zirconium carbide (ZrC) (P6$_3$mc, hexagonal) was studied in DFT-PBEsol, where its lattice constant a equals 3.650 Å, its lattice constant c equals 44.17 Å, its density equals 5.381 g/cm³, its mean distance to the nearest neighbour equals 2.172 Å, its shortest distance from C to its first shell of neighbours equals 2.142 Å and its longest distance from C to its first shell of neighbours equals 2.210 Å. Measurements on ZrC (Fm-3m) find a density of 6730 kg/m³. ScYN$_2$ (I4$_1$/amd, tetragonal) was studied in MACE-MPA-0 (machine-learned potential), where its energy of formation equals -1.79 eV/atom. CdZnSSe (P3m1) (on the lattice of HgZnSSe) was studied in DFT-PBE, where its theoretical band gap equals 0.60 eV. In the lab, Cd0.5Zn0.5S0.5Se0.5 (wurtzite, P63mc) shows a band gap of 2.43 eV (film, 300 K, optical transmission). Mn3GaN (Pm-3m) was studied in DFT (LDA), where its density of states within about 0.2 eV of the Fermi level equals 0.706 states/eV per atom, its spin polarisation near the Fermi level equals -12.14 % and its largest spin moment on one atom equals 0.874 μB. As measured, it has an ordered moment of 2.34 μB (cubic, for Mn, 4.2 K). Co$_2$NiSi$_6$ (I4/mmm, tetragonal) (-1% (100) biaxial strain) was studied in PET-OMat-S (machine-learned potential), where its energy relative to the unstrained cell equals 2.076 meV/atom and its mean in-plane stress, positive in tension equals -2.666 GPa. Within DFT-PBE, In$_2$AlP$_2$Sb (I$\bar{4}$m2, tetragonal) is found to have an elastic constant C33 of 77.72 GPa, an elastic constant C44 of 34.29 GPa, a Poisson's ratio (Hill average) of 0.283, a Vickers hardness (empirical estimate) of 4.302 GPa, a longitudinal speed of sound in a polycrystal of 4.582 km/s and a transverse speed of sound in a polycrystal of 2.522 km/s. Hf$_3$Nb$_4$ (Fmm2, orthorhombic) (uniaxial strain ∥ [010]: -1.5%) was studied in DFT-PBE, where its volume equals 19.7 Å³/atom. Within PET-OMat-S (machine-learned potential), SnSi7 (R3) is found to have a volume of 19.8 Å³/atom. Ni2Al (P-3m1) (+3% uniaxial strain along [11-20]) was studied in DFT-r2SCAN, where its density of states within about 0.2 eV of the Fermi level equals 0.512 states/eV per atom, its energy relative to the unstrained cell equals 1.318 meV/atom and its uniaxial stress, positive in tension equals 2.307 GPa. nickeline (nickel arsenide) (pressurized to 15 GPa) was studied in DFT-PBEsol, where its change in volume equals -7.768 %. Within DFT-PBEsol, PtPd$_2$NiSi$_4$ (Pm, monoclinic) ([001], [010] shear strain component = +3.38%) is found to have a mean distance to the nearest neighbour of 2.370 Å, a shortest distance from Si to its first shell of neighbours of 2.342 Å and a longest distance from Si to its first shell of neighbours of 2.847 Å. Within DFT-PBE, YbMn$_2$Sb$_2$ (P$\bar{3}$m1, trigonal) is found to have a largest spin moment on one atom of 4.197 μB. As measured, YbMn2Sb2 (P-3m1) has an ordered moment of 3.6 μB (for Mn, give or take 0.1, by neutron diffraction). chalcopyrite copper indium diselenide (I$\bar{4}$2d, tetragonal) (-1% (001) biaxial strain) was studied in DFT-PBE, where its volume equals 25.2 Å³/atom. Measurements on unstrained CuInSe2 (I-42d) find a volume of 24.26 Å³/atom (diffraction). Within DFT-PBEsol, Sc$_2$SbFeO$_6$ (Cm, monoclinic) (remark: doubtful) is found to have a hole mass (harmonic mean over directions) of 1.467 m_e. Within DFT-PBE, Al$_8$P$_7$As (R3m, rhombohedral) is found to have a hole mass (harmonic mean over directions) of 0.406 m_e. Ta$_2$VMn (P2/m, monoclinic) (-1% (001) biaxial strain) was studied in revPBE, where its theoretical band gap equals 0.00 eV. Sr2CrAsO6 (Fm-3m) was studied in DFT-r2SCAN, where its largest spin moment on one atom equals 2.780 μB. BaCaSn$_2$O$_6$ (P4/mmm, tetragonal) was studied in DFT (LDA), where its energy of formation equals -2.52 eV/atom. Ga$_4$TeSe$_2$S (P3m1, trigonal) was studied in GW (G0W0@PBE), where its theoretical smallest direct gap equals 1.107 eV. ZrAg$_5$Sn$_2$ (Pmm2, orthorhombic) was studied in DFT (LDA), where its density of states within about 0.2 eV of the Fermi level equals 0.423 states/eV per atom. BiAlO$_3$ (R3, rhombohedral) was studied in DFT-PBE (remark: doubtful: the result may have an error that comes from the set-up or the analysis), where its mean distance from the Bi site to its first shell of neighbours equals 2.386 Å. RbScRu$_2$O$_6$ (I$\bar{4}$2m, tetragonal) was studied in WC, where its volume equals 11.5 Å³/atom. Nb$_3$HfO$_8$ (C222, orthorhombic) was studied in BLYP, where its theoretical band gap equals 0.00 eV. Ta$_2$Nb$_4$C$_3$ (C2/m, monoclinic) (50% unlike-species pairs, C2/m ordering) was studied in DFT-r2SCAN, where its theoretical band gap equals 0.00 eV. Within DFT-PBE, Y$_2$MgZrO$_6$ (P2$_1$/c, monoclinic) is found to have a mean distance from the Mg site to its 4 nearest neighbours of 2.067 Å. Within PBE+U, NaMnSbO$_4$ (P4$_3$22, tetragonal) is found to have a volume of 13.2 Å³/atom. Within DFT-PBE, ScAl$_2$ (Fd$\bar{3}$m, cubic) (constrained to the YAl$_2$ lattice) is found to have a lowest optical phonon at the zone centre (negative if imaginary) of 136.1 cm⁻¹. Within DFT-PBE, TiV2NbO8 (Cmm2) is found to have a volume of 10.7 Å³/atom. An atomically thin sheet of GeSSe (in-plane ε$_{xx}$ = ε$_{yy}$ = +1.5%) was studied in MACE-MPA-0 (machine-learned potential), where its energy relative to the unstrained cell equals 4.530 meV/atom and its mean in-plane stress, positive in tension equals 1.298 N/m. InGaN$_2$ (Pmc2$_1$, orthorhombic) was studied in PET-OMat-S (machine-learned potential), where its energy of formation equals -0.21 eV/atom. Within DFT-r2SCAN, inverse spinel cadmium stannate (Imma, orthorhombic) (remark: doubtful: it includes the strain energy of another functional's geometry) is found to have an energy of formation of -1.55 eV/atom. BiIn$_2$GaO$_6$ (R3, rhombohedral) was studied in DFT-PBE, where its mean electron mass equals 0.54 m_e.